Simulation summary

| crystal | symmetry | system | method | remark | calculated bandgap [eV] | experiment |
|---|---|---|---|---|---|---|
| Mg4LaSi3 | P4/mmm | on the lattice of Mg4LaGa3 | LDA | - | 0.00 | - |
| Tl2HSeBr | P21/m | - | evGW0@PBEsol | - | 2.61 | - |
| PbSnSSe | R3m, #160 | pressurized to 1 GPa | CAM-B3LYP | doubtful: it relaxed to a cell whose proportions differ from the given one's by over 8% | 2.94 | - |
| A-type Y2O3 | - | - | HSE06 | - | 5.79 | Y2O3 (Ia-3): band gap = 5.6 eV (approximate) |
| famatinite (Cu3SbS4) | - | - | LDA | - | 0.00 | band gap = 0.74 eV (famatinite, 298 K) |
| Sr3MgCo2O6 | C2, #5 | - | r2SCAN | not the ground state | 0.67 | - |
| Ni3In | I4/mmm, #139 | - | HSE06 | - | 0.00 | Ni3In (P63/mmc): band gap = 0 eV (a metal, no gap) |
| Ni3In2Ge | P6/mmm | on the lattice of Ni3In2Sn | HISS | - | 0.00 | - |
| Nb3Au | P4/mmm, #123 | - | HSE06 | - | 0.00 | Nb3Au (phase not stated): band gap = 0 eV (a metal, no gap) |
| ZrSe2I2 | C2/m, #12 | -1% isotropic strain within the (001) plane | evGW@r²SCAN | - | 2.55 | - |
| Hf2VIrO8 | Cmm2, #35 | - | PBEsol | doubtful: the gap is so narrow that the bands may be crossed or inverted | 0.02 | - |
| In6Te3Se2S | P1, #1 | - | DD-r²SCANH | - | 1.36 | - |
| B2NP | Pmc2_1, #26 | +3.6% biaxial strain in (001), no Poisson relaxation | r²SCAN0 | - | 2.64 | - |
| TaMoAs2 | Imm2, #44 | +1% isotropic strain within the (100) plane | LDA | - | 0.00 | - |
| Mg3SnO | Pm-3m | - | LDA | - | 0.00 | - |
| BAl3P2Sb2 | Cm, #8 | - | HSE06 | doubtful | 0.27 | - |